Relaxed structures from a DFT study of Ir on Ce's site in CeO2 (Fm-3m)

They can include metastable forms and reference structures, such as a clean host or a free molecule. Learned potentials proposed many of the starting structures, and made any amorphous part.

A periodic cell (Ce19IrO40, charge +5), relaxed in DD-RSH-CAM with forces of up to 0.14 eV/Å left:
60
Lattice="-2.7188 5.4377 8.1565 8.1565 5.4377 2.7188 -8.1565 5.4377 -2.7188" pbc="T T T"
O -4.136 4.049 -1.296
O -4.279 6.818 -1.285
Ce -2.718 2.74 0.013
Ce -0.003 5.442 0.021
Ce -2.85 8.019 0.035
Ce -5.373 5.361 0.133
Ir -0.298 10.549 0.058
O -6.795 6.815 1.194
O -1.374 9.466 1.177
O 1.043 9.919 1.324
O -1.356 4 1.423
O 1.404 4.032 1.384
O -4.056 4.065 1.406
O -1.351 6.755 1.412
O 1.407 6.886 1.379
O -4.07 9.48 1.372
O -4.084 6.742 1.458
Ce 2.772 5.433 2.736
Ce -5.439 8.179 2.736
Ce -0.02 2.83 2.842
Ce -2.684 5.446 2.794
Ce 0.017 8.112 2.784
Ce -2.737 10.883 2.765
O -1.393 9.521 4.019
O 1.387 4.104 4.104
O 7.226 6.457 4.058
O -1.299 6.833 4.125
O 1.423 6.783 4.099
O 4.229 6.784 4.079
O -6.9 9.524 4.097
O 1.375 9.484 4.07
O -4.129 9.569 4.085
O -4.055 12.246 4.089
O -1.385 12.276 4.077
O -1.3 4.083 4.177
O -4.067 6.856 4.192
O -9.82 9.784 4.279
Ce 0.086 5.472 5.428
Ce -2.731 8.256 5.393
Ce -5.481 10.885 5.444
Ce -0.008 10.921 5.403
Ce -2.735 13.565 5.447
Ce 2.764 8.152 5.47
O -1.289 6.932 6.733
O 1.348 12.256 6.748
O 1.415 6.826 6.829
O -4.096 9.408 6.819
O 1.4 9.562 6.786
O -1.345 9.654 6.769
O -4.173 12.181 6.813
O -1.377 12.37 6.801
O 4.112 9.535 6.893
O -3.878 6.479 7.019
O -1.594 6.624 8.044
Ce 0.131 8.34 8.11
Ce 0.049 13.559 8.15
Ce 2.743 10.91 8.15
O 1.42 9.534 9.499
O 1.452 12.266 9.473
O 4.094 9.494 9.73

A periodic cell (Ce19IrO40, charge +4, net moment 1 μB), relaxed in DD-RSH-CAM:
60
Lattice="-2.7188 5.4377 8.1565 8.1565 5.4377 2.7188 -8.1565 5.4377 -2.7188" pbc="T T T"
O -4.134 4.051 -1.303
O -4.274 6.823 -1.287
Ce -2.688 2.695 -0.009
Ce 0 5.439 0.022
Ce -2.812 8.063 0.046
Ce -5.359 5.353 0.131
Ir -0.233 10.589 0.071
O -6.79 6.806 1.177
O -1.39 9.474 1.224
O 1.059 9.83 1.347
O -1.355 3.992 1.41
O 1.409 4.02 1.385
O -4.057 4.069 1.414
O -1.353 6.748 1.411
O 1.389 6.869 1.377
O -4.089 9.487 1.37
O -4.072 6.751 1.451
Ce 2.764 5.437 2.735
Ce -5.442 8.179 2.73
Ce -2.713 10.881 2.741
Ce -0.036 2.806 2.828
Ce -2.688 5.447 2.79
Ce 0.008 8.129 2.766
O -1.392 9.522 4.029
O 1.37 4.094 4.107
O 7.19 6.487 4.088
O -1.308 6.826 4.128
O 1.43 6.773 4.1
O 4.229 6.788 4.069
O -6.891 9.532 4.096
O 1.379 9.48 4.082
O -4.128 9.56 4.086
O -4.062 12.245 4.087
O -1.376 12.273 4.092
O -1.306 4.081 4.159
O -4.069 6.856 4.174
O -9.767 9.71 4.25
Ce 0.078 5.456 5.427
Ce -2.75 8.247 5.397
Ce -5.479 10.893 5.444
Ce -0.005 10.913 5.411
Ce 2.767 8.149 5.475
Ce -2.728 13.58 5.47
O -1.291 6.927 6.718
O 1.34 12.268 6.737
O 1.409 6.83 6.834
O -4.091 9.436 6.809
O -1.343 9.639 6.779
O 1.395 9.559 6.792
O -4.169 12.203 6.815
O -1.379 12.338 6.813
O 4.112 9.537 6.901
O -3.972 6.556 6.988
O -1.604 6.63 8.044
Ce 0.141 8.337 8.114
Ce 0.006 13.59 8.146
Ce 2.761 10.931 8.181
O 1.434 9.537 9.501
O 1.411 12.262 9.476
O 4.134 9.522 9.723

A periodic cell (Ce19IrO40, charge +3, net moment 2 μB), relaxed in DD-RSH-CAM with forces of up to 0.15 eV/Å left:
60
Lattice="-2.7188 5.4377 8.1565 8.1565 5.4377 2.7188 -8.1565 5.4377 -2.7188" pbc="T T T"
O -6.649 6.751 -1.455
O -4.226 4.016 -1.314
Ce -2.784 2.761 -0.091
Ce -5.399 5.464 0.06
Ce -2.739 8.074 0.096
O 1.044 9.737 1.206
O -1.305 3.771 1.312
O -6.804 6.737 1.343
O 3.954 6.736 1.336
O -4.101 6.816 1.318
O 1.289 6.953 1.312
O -4.201 9.549 1.323
O 1.46 4.144 1.388
O -1.374 6.514 1.421
O -4.09 4.118 1.471
O -1.632 9.146 1.648
Ce 0.058 2.72 2.698
Ce 2.753 5.466 2.718
Ce -5.445 8.152 2.696
Ce -2.759 10.743 2.709
Ce -2.724 5.366 2.783
Ce -0.101 8.053 2.798
O 7.227 6.392 3.767
O 1.37 9.426 3.948
O -1.406 12.253 3.885
O -4.056 6.738 3.967
O -4.044 9.463 4.042
O 1.293 4.004 4.093
O -1.343 4.063 4.06
O 1.468 6.708 4.099
O 4.272 6.827 4.066
O -9.402 9.551 4.148
O -6.72 9.553 4.073
O -4.148 12.177 4.08
O -1.31 6.814 4.217
O -1.359 9.556 4.182
Ce -2.652 13.484 5.324
Ce 0.063 5.35 5.42
Ce 2.721 8.146 5.427
Ce -2.812 8.224 5.42
Ce 0.008 10.804 5.385
Ce -5.477 10.93 5.425
Ir -10.556 10.934 5.499
O -4.366 7.142 6.537
O 1.381 9.574 6.699
O -1.319 12.142 6.692
O 1.224 6.847 6.796
O -4.115 9.774 6.775
O -6.721 12.179 6.812
O 1.376 12.284 6.81
O -3.999 12.545 6.838
O -1.361 9.364 6.85
O -1.682 6.601 6.993
O 4.094 9.465 7.013
Ce 2.688 11.002 8.091
Ce -0.001 13.546 8.099
Ce 0.117 8.239 8.189
Ce -2.695 10.873 8.155
O 1.563 9.465 9.449
O 4.496 10.06 10.039

A periodic cell (Ce19IrO40, charge +2, net moment 1 μB), relaxed in DD-RSH-CAM with forces of up to 0.18 eV/Å left:
60
Lattice="-2.7188 5.4377 8.1565 8.1565 5.4377 2.7188 -8.1565 5.4377 -2.7188" pbc="T T T"
O -4.222 3.996 -1.289
O -6.514 7.173 -1.035
Ce -2.794 2.779 -0.063
Ce -0.031 5.46 0.024
Ce -2.749 8.121 0.044
Ir -0.047 10.588 0.035
Ce -5.428 5.547 0.082
O 1.187 9.931 1.182
O -4.13 6.891 1.323
O -1.296 9.342 1.305
O -1.371 3.833 1.37
O 1.364 4.335 1.385
O 3.923 6.698 1.387
O 1.257 7.058 1.354
O -4.092 9.592 1.379
O -4.123 4.175 1.469
O -1.422 6.614 1.461
O -6.84 6.7 1.505
Ce 0.066 2.767 2.748
Ce -5.466 8.157 2.744
Ce -2.765 10.829 2.731
Ce -2.752 5.369 2.779
Ce 2.724 5.479 2.767
Ce -0.074 8.088 2.816
O 7.144 6.394 3.736
O -1.439 12.302 3.92
O -4.096 6.696 3.982
O 1.333 9.416 3.978
O 1.316 4.009 4.132
O -1.374 4.145 4.116
O 1.406 6.71 4.119
O 4.219 6.882 4.106
O -4.093 9.441 4.08
O -6.832 9.592 4.113
O -1.407 9.577 4.07
O -4.185 12.138 4.078
O -1.341 6.861 4.286
Ce -0.029 10.805 5.418
Ce -5.502 10.909 5.44
Ce -2.694 13.533 5.386
Ce -0.043 5.388 5.503
Ce -2.837 8.183 5.469
Ce 2.688 8.167 5.457
O -4.427 7.168 6.522
O 1.343 9.609 6.725
O -1.363 12.033 6.743
O 1.157 6.88 6.818
O -1.41 9.268 6.831
O -4.145 9.768 6.823
O -6.703 12.138 6.815
O -4.037 12.498 6.848
O -1.433 14.75 6.842
O 4.041 9.412 6.936
O 1.352 12.325 6.876
O -1.764 6.391 7.173
Ce 2.643 10.98 8.117
Ce -0.032 13.555 8.147
Ce 0.003 8.205 8.259
O 1.445 9.433 9.489
O 4.221 9.924 9.696

A periodic cell (Ce19IrO40, charge +1), relaxed in DD-RSH-CAM:
60
Lattice="-2.7188 5.4377 8.1565 8.1565 5.4377 2.7188 -8.1565 5.4377 -2.7188" pbc="T T T"
O -6.91 6.688 -1.476
O -4.125 4.071 -1.355
O -4.131 6.808 -1.357
Ir 0 0.002 0.002
Ce -2.697 2.692 0.012
Ce -5.439 5.439 -0.03
Ce 0.001 5.44 -0.001
Ce -2.699 8.187 0.009
O -1.241 9.628 1.246
O 1.255 9.622 1.248
O 1.384 4.053 1.345
O -6.787 6.799 1.301
O 1.385 6.822 1.348
O -4.065 4.077 1.387
O -1.347 4.058 1.384
O -4.065 6.802 1.391
O -1.347 6.826 1.382
O -4.019 9.517 1.367
Ce 0.012 2.693 2.698
Ce -2.731 5.441 2.73
Ce 2.73 5.437 2.731
Ce -5.438 8.158 2.718
Ce 0.013 8.186 2.698
Ce -2.69 10.878 2.716
O 6.908 6.694 3.972
O -1.364 9.509 4.026
O 1.368 9.518 4.022
O -1.361 12.245 4.028
O -1.353 4.072 4.128
O 1.39 4.078 4.067
O -4.086 6.799 4.135
O -1.357 6.808 4.128
O 1.387 6.802 4.065
O 4.132 6.798 4.086
O -6.855 9.519 4.069
O -4.11 9.514 4.09
O -4.104 12.239 4.088
O -9.633 9.627 4.189
Ce -0.03 5.442 5.441
Ce 2.72 8.158 5.436
Ce -5.448 10.876 5.423
Ce 0.014 10.878 5.425
Ce -2.73 8.131 5.457
Ce -2.73 13.625 5.457
O 1.308 6.799 6.787
O -4.101 9.493 6.808
O -1.372 9.496 6.77
O 1.348 9.514 6.767
O 4.07 9.518 6.85
O 1.347 12.239 6.765
O -4.104 12.26 6.809
O -1.371 12.262 6.772
O -3.965 6.69 6.913
O -1.47 6.697 6.903
Ce -0.021 8.13 8.141
Ce -0.019 13.625 8.144
Ce 2.723 10.875 8.186
O 1.408 9.509 9.511
O 1.412 12.244 9.511
O 4.184 9.621 9.626

A periodic cell (Ce19IrO40, net moment 1 μB), relaxed in DD-RSH-CAM:
60
Lattice="-2.7188 5.4377 8.1565 8.1565 5.4377 2.7188 -8.1565 5.4377 -2.7188" pbc="T T T"
O -6.897 6.719 -1.625
O -4.203 4.061 -1.349
O -4.143 6.785 -1.337
Ce -2.676 2.654 0.014
Ce -5.464 5.426 -0.042
Ce -2.729 8.145 0.042
O 1.089 9.609 1.249
O -1.341 6.616 1.309
O -6.78 6.786 1.262
O 1.415 6.837 1.347
O -4.184 9.532 1.322
O -1.339 3.902 1.376
O -4.047 4.071 1.388
O 1.4 4.062 1.378
O -4.076 6.797 1.402
O -1.629 9.199 1.629
Ce 0.012 2.677 2.696
Ce -2.726 5.425 2.728
Ce 2.719 5.41 2.722
Ce -5.45 8.167 2.72
Ce -0.033 8.152 2.703
Ce -2.708 10.826 2.725
O 6.88 6.483 3.979
O -1.384 6.788 3.973
O 1.39 9.501 4.004
O -1.338 12.247 4.031
O 1.33 4.05 4.062
O -1.374 4.073 4.115
O -4.096 6.806 4.143
O 1.391 6.773 4.097
O 4.134 6.806 4.082
O -6.836 9.514 4.07
O -4.095 9.534 4.053
O -4.042 12.258 4.09
O -1.322 9.53 4.181
O -9.585 9.818 4.167
Ce -0.001 5.484 5.426
Ce 2.743 8.146 5.43
Ce -2.675 8.16 5.448
Ce -5.427 10.905 5.428
Ce 0.016 10.888 5.423
Ce -2.716 13.635 5.456
O -1.089 7.101 6.531
O 1.366 9.521 6.744
O 1.471 6.788 6.827
O -4.124 9.485 6.801
O -1.369 9.686 6.843
O 1.34 12.247 6.767
O -4.108 12.26 6.773
O -1.368 12.399 6.772
O -3.806 6.712 6.897
O 4.07 9.522 6.896
Ce 0.019 8.168 8.109
Ce -0.034 13.658 8.131
Ir -2.712 5.441 8.152
Ce -2.714 10.875 8.153
Ce 2.754 10.89 8.194
O 1.438 9.522 9.484
O 1.488 12.246 9.502
O 4.193 9.603 9.784

A periodic cell (Ce19IrO40, charge -1), relaxed in DD-RSH-CAM with forces of up to 0.11 eV/Å left:
60
Lattice="-2.7188 5.4377 8.1565 8.1565 5.4377 2.7188 -8.1565 5.4377 -2.7188" pbc="T T T"
O -6.864 6.75 -1.602
O -4.201 4.071 -1.352
O -4.134 6.787 -1.333
Ce -5.484 5.424 -0.053
Ir 0.002 0.001 0
Ce -2.662 2.634 0.018
Ce 0.001 5.439 0.001
Ce -2.73 8.145 0.039
O -1.342 6.608 1.295
O -6.785 6.785 1.267
O -4.207 9.537 1.319
O 1.109 9.571 1.292
O -1.341 3.903 1.369
O -4.053 4.065 1.384
O 1.389 4.067 1.39
O -4.088 6.79 1.399
O 1.409 6.827 1.356
O -1.702 9.136 1.702
Ce 0.003 2.658 2.681
Ce -2.73 5.424 2.717
Ce 2.713 5.416 2.726
Ce -5.454 8.164 2.716
Ce -0.034 8.155 2.715
Ce -2.71 10.839 2.731
O 6.838 6.513 4.019
O -1.403 6.77 3.959
O 1.389 9.507 4.029
O 1.314 4.048 4.064
O -1.385 4.067 4.103
O -4.106 6.807 4.129
O 1.383 6.78 4.098
O 4.109 6.808 4.087
O -6.826 9.507 4.07
O -4.1 9.535 4.059
O -9.554 9.801 4.139
O -1.332 12.248 4.055
O -4.031 12.266 4.094
O -1.314 9.545 4.2
Ce -0.007 5.475 5.427
Ce -2.683 8.16 5.443
Ce 2.737 8.151 5.442
Ce -5.43 10.899 5.432
Ce 0.013 10.891 5.441
Ce -2.719 13.657 5.477
O -1.015 7.178 6.456
O 1.491 6.778 6.839
O -4.126 9.488 6.802
O 1.371 9.525 6.759
O -4.106 12.248 6.767
O 1.336 12.25 6.774
O -1.376 12.412 6.789
O -3.827 6.743 6.867
O 4.069 9.53 6.891
O -1.375 9.707 6.863
Ce 0.014 8.169 8.12
Ce -0.055 13.682 8.139
Ce 2.766 10.89 8.211
O 1.417 9.527 9.491
O 1.484 12.244 9.51
O 4.147 9.564 9.76

A periodic cell (Ce19IrO40, charge -2, net moment 1 μB), relaxed in DD-RSH-CAM with forces of up to 0.14 eV/Å left:
60
Lattice="-2.7188 5.4377 8.1565 8.1565 5.4377 2.7188 -8.1565 5.4377 -2.7188" pbc="T T T"
O -6.63 6.943 -1.179
Ce -5.464 5.437 -0.02
Ce -2.704 2.718 0.056
Ce -2.711 8.154 0.057
O -1.358 4.114 1.322
O 1.339 4.104 1.347
O -1.357 6.761 1.323
O 1.344 6.77 1.348
O -4.142 9.522 1.345
O -4.067 4.07 1.354
O 4.052 4.074 1.371
O -6.808 6.793 1.437
O -4.071 6.803 1.357
O 4.065 6.799 1.372
O -1.525 9.362 1.535
O 1.53 9.368 1.537
Ce -0.004 2.68 2.682
Ce -2.705 5.439 2.723
Ce 2.713 5.436 2.7
Ce -5.448 8.154 2.717
Ce -0.003 8.199 2.679
Ce -2.695 10.879 2.675
O -1.351 4.071 4.031
O -4.086 6.814 4.038
O -1.35 6.814 4.031
O 1.345 4.089 4.072
O 1.346 6.79 4.071
O 4.016 6.791 4.063
O -9.49 9.498 4.055
O -6.79 9.517 4.056
O -4.066 9.512 4.068
O -1.35 9.538 4.138
O -4.069 12.245 4.068
O -1.352 12.221 4.14
O 1.349 9.524 4.154
O 6.632 6.952 4.251
Ce 0.053 5.444 5.374
Ce -2.7 8.204 5.386
Ce 2.708 8.162 5.435
Ce -5.427 10.876 5.443
Ce -2.709 13.563 5.395
Ce 0.004 10.879 5.475
O -4.125 6.835 6.791
O -1.34 6.808 6.772
O 1.364 6.798 6.776
O -6.738 9.533 6.774
O -4.046 9.515 6.765
O -1.344 9.505 6.813
O 1.375 9.523 6.835
O 4.066 9.504 6.754
O -6.742 12.214 6.774
O -4.048 12.222 6.768
O -1.343 12.246 6.817
O 1.377 12.227 6.838
Ir -2.763 5.417 6.867
Ce -2.715 10.875 8.142
Ce 2.71 10.871 8.123
Ce -0.014 8.131 8.226
Ce -0.005 13.614 8.229
O 4.005 9.449 9.516

A periodic cell (Ce19IrO40, charge -3), relaxed in DD-RSH-CAM with forces of up to 0.18 eV/Å left:
60
Lattice="-2.7188 5.4377 8.1565 8.1565 5.4377 2.7188 -8.1565 5.4377 -2.7188" pbc="T T T"
O -6.624 6.94 -1.183
Ce -2.706 2.707 0.05
Ce -5.45 5.437 -0.025
Ce -2.706 8.168 0.05
O -4.072 4.064 1.345
O -1.361 4.111 1.319
O -4.073 6.811 1.346
O -1.361 6.764 1.319
O 1.339 4.106 1.359
O 4.043 4.075 1.391
O -6.801 6.784 1.434
O 1.338 6.768 1.359
O 4.043 6.8 1.391
O -4.144 9.527 1.36
O -1.526 9.366 1.535
O 1.534 9.371 1.536
Ce -0.003 2.672 2.687
Ce -2.72 5.437 2.721
Ce 2.694 5.438 2.727
Ce -5.457 8.164 2.72
Ce -0.004 8.203 2.687
Ce -2.686 10.875 2.706
O -1.363 4.059 3.995
O -4.106 6.811 4.01
O -1.362 6.816 3.996
O -9.438 9.449 4.03
O 1.333 4.077 4.078
O 1.334 6.798 4.078
O 4.011 6.785 4.079
O -6.771 9.52 4.071
O -4.065 9.506 4.075
O -4.065 12.244 4.075
O -1.337 9.532 4.15
O 1.355 9.528 4.153
O -1.336 12.218 4.151
O 6.63 6.947 4.254
Ce -0.023 5.437 5.405
Ce -2.709 8.141 5.419
Ce 2.699 8.149 5.439
Ce -5.414 10.875 5.438
Ce -2.71 13.609 5.419
Ce 0.003 10.875 5.488
Ir -2.719 5.437 6.744
O -1.281 6.864 6.748
O 4.05 9.501 6.729
O 1.384 6.793 6.79
O -4.155 6.865 6.755
O -6.728 9.528 6.775
O -4.048 9.524 6.781
O -1.346 9.518 6.831
O 1.369 9.511 6.84
O -6.728 12.222 6.775
O -4.049 12.227 6.782
O -1.346 12.232 6.83
O 1.369 12.239 6.841
Ce -2.717 10.875 8.145
Ce 2.726 10.875 8.145
Ce -0.002 8.138 8.223
Ce -0.002 13.612 8.223
O 4.001 9.448 9.474

A periodic cell (Ce19IrO40, charge -1, net moment 2 μB), relaxed in DD-RSH-CAM with forces of up to 0.11 eV/Å left:
60
Lattice="-2.7188 5.4377 8.1565 8.1565 5.4377 2.7188 -8.1565 5.4377 -2.7188" pbc="T T T"
O -6.636 6.942 -1.201
Ce -2.795 2.807 0.015
Ce -5.5 5.437 -0.025
Ce -2.793 8.07 -0.028
O -1.4 4.109 1.339
O 1.323 4.103 1.348
O -1.384 6.839 1.334
O -1.358 9.562 1.332
O -4.095 4.068 1.353
O 4.042 4.064 1.36
O 1.335 6.743 1.359
O -6.818 6.8 1.415
O -4.091 6.797 1.355
O 4.057 6.811 1.365
O -4.088 9.502 1.378
O 1.519 9.346 1.529
Ce 0.061 2.718 2.707
Ce -2.714 5.448 2.727
Ce 2.732 5.431 2.709
Ir 6.962 5.441 2.721
Ce 0.079 8.139 2.717
Ce -5.437 8.165 2.727
Ce -2.785 10.909 2.791
O -9.333 9.377 3.922
O -1.384 4.09 4.028
O -1.373 6.779 4.018
O 1.372 4.073 4.065
O -4.098 6.811 4.101
O 1.363 6.819 4.06
O 4.053 6.806 4.105
O 6.803 6.848 4.11
O -6.718 9.506 4.089
O -4.041 9.544 4.072
O -1.361 9.505 4.063
O 1.339 9.526 4.144
O -4.049 12.241 4.074
O -1.361 12.232 4.094
Ce -2.628 8.153 5.424
Ce -5.414 10.865 5.436
Ce -0.013 10.882 5.439
Ce -0.021 5.432 5.464
Ce 2.708 8.153 5.452
Ce -2.641 13.625 5.454
O -1.194 6.953 6.626
O -4.084 6.754 6.825
O 1.425 6.777 6.805
O -6.748 9.543 6.798
O -4.074 9.468 6.791
O 1.348 9.513 6.811
O 4.044 9.532 6.79
O -1.377 9.557 6.789
O -6.748 12.216 6.79
O -4.08 12.22 6.792
O -1.377 12.216 6.81
O 1.351 12.208 6.804
Ce -2.732 10.876 8.148
Ce 2.631 10.851 8.086
Ce -0.05 8.107 8.155
Ce -0.032 13.628 8.161
O 4.081 9.477 9.485

A periodic cell (Ce19IrO40, charge +2, net moment 3 μB), relaxed in DD-RSH-CAM with forces of up to 0.13 eV/Å left:
60
Lattice="-2.7188 5.4377 8.1565 8.1565 5.4377 2.7188 -8.1565 5.4377 -2.7188" pbc="T T T"
O -4.165 4.063 -1.336
O -6.431 7.273 -0.925
Ce -2.817 2.778 0.031
Ce -0.029 5.441 0.022
Ce -2.749 8.129 -0.046
Ir -0.029 10.878 0.021
Ce -5.456 5.545 0.054
O -1.255 9.63 0.896
O -0.871 1.25 1.219
O -4.102 4.08 1.331
O 1.194 10.096 1.269
O -1.433 4.051 1.426
O 3.925 4.111 1.419
O 1.273 4.329 1.368
O -4.129 6.793 1.421
O 4.107 6.819 1.379
O 1.367 7.049 1.381
O -4.027 9.516 1.417
O -6.869 6.79 1.535
O -1.373 6.841 1.458
Ce 2.733 5.455 2.744
Ce 0.045 2.775 2.787
Ce -2.744 5.415 2.75
Ce -5.452 8.137 2.761
Ce -0.016 8.151 2.769
Ce -2.795 10.866 2.76
O -1.441 9.487 3.949
O 1.319 9.495 4.03
O -1.443 12.222 3.992
O 1.392 4.108 4.122
O 1.347 6.795 4.077
O 4.173 6.809 4.109
O -6.952 9.512 4.092
O -4.126 9.523 4.123
O -4.169 12.21 4.079
O -1.334 4.097 4.206
O -4.098 6.823 4.169
O -1.339 6.833 4.25
Ce 0.013 5.453 5.441
Ce -2.762 8.165 5.433
Ce 2.674 8.182 5.439
Ce -2.823 13.546 5.414
Ce -5.51 10.866 5.456
Ce -0.035 10.902 5.45
O -1.406 9.475 6.743
O 4.09 9.528 6.664
O 1.249 6.804 6.783
O -4.146 9.272 6.82
O 1.351 9.527 6.778
O -4.051 11.991 6.833
O -6.703 12.208 6.781
O -1.345 12.267 6.772
O -3.969 6.225 6.927
O 1.324 12.241 6.868
O -1.902 15.067 6.978
O -1.52 6.687 7.302
Ce 2.678 10.774 8.146
Ce -0.028 8.192 8.245
Ce 0.036 13.539 8.17
O 3.653 9.047 9.125

A periodic cell (Ce19IrO40, charge +5, net moment 4 μB), relaxed in DD-RSH-CAM with forces of up to 0.11 eV/Å left:
60
Lattice="-2.7188 5.4377 8.1565 8.1565 5.4377 2.7188 -8.1565 5.4377 -2.7188" pbc="T T T"
O -4.097 4.057 -1.322
O -4.251 6.828 -1.266
Ce -2.717 2.761 0.019
Ce 0.007 5.438 0.016
Ce -5.368 5.368 0.138
Ce -2.81 8.024 0.068
Ir -0.189 10.778 0.283
O -1.402 9.562 1.121
O -6.775 6.853 1.2
O -4.05 4.053 1.347
O 1.384 4.011 1.374
O -1.367 4.074 1.448
O -1.33 6.825 1.385
O 1.425 6.861 1.374
O -4.06 9.457 1.373
O -4.066 6.746 1.505
O 1.107 9.962 1.51
Ce 2.794 5.418 2.707
Ce 0.032 8.144 2.739
Ce -5.431 8.188 2.723
Ce -2.744 10.889 2.727
Ce -2.667 5.455 2.801
Ce -0.027 2.853 2.858
O 4.228 6.776 4.049
O -1.392 9.523 3.975
O 1.431 4.147 4.098
O -1.271 6.842 4.085
O 1.437 6.814 4.076
O -6.979 9.528 4.09
O 1.38 9.504 4.133
O -4.145 9.577 4.082
O -4.055 12.249 4.068
O -1.378 12.24 4.11
O -1.274 4.079 4.25
O 7.217 6.625 4.251
O -4.042 6.868 4.256
Ce -2.689 8.306 5.342
Ce 0.167 5.534 5.362
Ce 2.78 8.183 5.449
Ce 0.007 10.932 5.39
Ce -2.742 13.477 5.386
Ce -5.509 10.87 5.461
O -1.311 6.895 6.672
O 4.138 9.551 6.747
O -1.311 9.658 6.747
O 1.367 12.254 6.731
O 1.425 6.834 6.829
O -4.049 9.292 6.825
O 1.429 9.567 6.805
O -4.151 12.029 6.811
O -1.348 12.372 6.808
O -4.01 6.266 7.221
O -2.138 15.115 7.173
O -1.487 6.654 8.039
Ce 0.142 8.352 8.116
Ce 2.749 10.895 8.096
Ce 0.099 13.491 8.16
O 3.841 9.209 9.325
O 1.459 12.27 9.439
O 1.365 9.559 9.501

A periodic cell (Ce19IrO40, charge +4, net moment 3 μB), relaxed in DD-RSH-CAM with forces of up to 0.13 eV/Å left:
60
Lattice="-2.7188 5.4377 8.1565 8.1565 5.4377 2.7188 -8.1565 5.4377 -2.7188" pbc="T T T"
O -4.088 4.076 -1.335
O -4.255 6.853 -1.29
Ce -2.733 2.757 0.009
Ce 0.011 5.432 0.037
Ce -2.767 8.077 -0.033
Ce -5.36 5.386 0.144
Ir -0.135 10.771 0.287
O -1.349 9.54 1.087
O -6.778 6.867 1.192
O -4.065 4.047 1.318
O 1.335 4.002 1.374
O 3.985 4.172 1.377
O -1.301 6.837 1.388
O 1.449 6.867 1.395
O -4.03 9.473 1.383
O -1.39 4.08 1.456
O -4.062 6.749 1.493
O 1.13 9.983 1.562
Ce 2.784 5.428 2.731
Ce -5.407 8.175 2.714
Ce 0.037 8.154 2.734
Ce -2.738 10.908 2.727
Ce -2.666 5.482 2.782
Ce -0.063 2.851 2.874
O -1.396 9.529 3.952
O 1.433 4.15 4.103
O 1.421 6.823 4.088
O 4.208 6.786 4.06
O -1.268 6.852 4.086
O -6.955 9.521 4.084
O -4.141 9.583 4.086
O -1.39 12.249 4.133
O -4.075 12.255 4.071
O 1.379 9.521 4.162
O -1.276 4.1 4.27
O 7.203 6.624 4.256
O -4.032 6.872 4.262
Ce -2.688 8.3 5.325
Ce 0.158 5.519 5.373
Ce -5.52 10.873 5.443
Ce -0.002 10.959 5.394
Ce -2.823 13.523 5.446
Ce 2.767 8.187 5.453
O -1.306 6.908 6.676
O 4.159 9.577 6.684
O -1.302 9.67 6.742
O 1.358 12.248 6.708
O 1.412 6.821 6.825
O -4.036 9.224 6.834
O 1.437 9.547 6.829
O -4.137 11.938 6.832
O -1.359 12.387 6.837
O -3.978 6.174 7.22
O -2.005 15.135 7.224
O -1.513 6.719 8.047
Ce 0.131 8.362 8.119
Ce 2.792 10.792 8.145
Ce 0.118 13.478 8.145
O 3.686 9.046 9.165
O 1.492 12.284 9.446

A periodic cell (Ce19IrO40, charge +7, net moment 4 μB), relaxed in DD-RSH-CAM with forces of up to 0.15 eV/Å left:
60
Lattice="-2.7188 5.4377 8.1565 8.1565 5.4377 2.7188 -8.1565 5.4377 -2.7188" pbc="T T T"
O -6.568 6.588 -1.332
O -4.003 6.729 -1.29
O -4.235 4.002 -1.244
Ce 0.038 5.43 0.022
Ce -2.787 2.829 0.08
Ce -2.788 7.936 0.055
Ce -5.312 5.417 0.206
O -0.899 1.325 0.972
O -0.092 9.634 1.11
O -4.046 9.445 1.336
O -1.437 9.475 1.339
O 1.479 4.033 1.372
O -4.032 6.724 1.414
O -6.779 6.786 1.361
O 1.407 6.844 1.35
O -4.019 4.035 1.484
O -1.311 3.992 1.464
O -1.336 6.693 1.462
Ce 2.832 5.394 2.689
Ce -5.404 8.132 2.73
Ce -2.82 10.798 2.743
Ce 0.086 2.782 2.793
Ce -2.655 5.382 2.861
Ce 0.007 7.92 2.87
O 1.404 9.428 3.893
O -1.411 12.182 3.903
O 1.396 4.067 4.095
O 1.451 6.706 4.111
O -4.051 6.781 4.096
O 4.221 6.767 4.077
O -6.744 9.432 4.102
O -1.359 9.447 4.062
O -4.047 9.518 4.071
O -4.116 12.146 4.079
O -1.277 6.738 4.228
O -1.298 3.997 4.262
O -9.299 9.97 4.717
Ce -0.027 10.849 5.332
Ce -2.701 13.368 5.273
Ce 2.731 8.072 5.428
Ce -2.68 8.295 5.373
Ce 0.14 5.373 5.465
Ce -5.492 10.829 5.485
O -4.168 6.486 6.642
O 1.322 9.454 6.646
O 1.348 12.156 6.747
O -1.313 12.35 6.684
O 1.307 6.748 6.837
O -4.156 9.436 6.819
O -1.375 9.632 6.763
O -4.034 12.312 6.834
O 4.069 9.419 6.932
O -1.597 7.012 7.043
Ce 2.576 10.797 7.904
Ce 0.129 13.428 8.131
Ce 0.105 8.217 8.152
Ir -2.245 5.785 8.309
O 1.549 9.43 9.418
O 1.417 12.188 9.466
O 4.472 10.773 9.664
